Q: What does PET-OMAD-S (machine-learned potential) give for Te5Se3 [#221]?
A: The formation energy per atom is 0.03 eV per atom.

Task: estimate the PBE+D3(BJ) result for In2Ga2S2TeSe [#157].
Answer: formation energy per atom -0.45 eV per atom

Task: estimate the RPBE result for CoCuSn2 [#164] (remark: doubtful: it includes the strain energy of another functional's geometry).
Answer: formation energy per atom 0.18 eV per atom

Experiment gives ZrNi (Cmcm) a formation enthalpy of -101 kJ/mol (give or take 0.016, by direct synthesis calorimetry).
Q: What does DFT (PBEsol) give for B33 ZrNi [#63]?
A: The formation energy per atom is -0.48 eV per atom.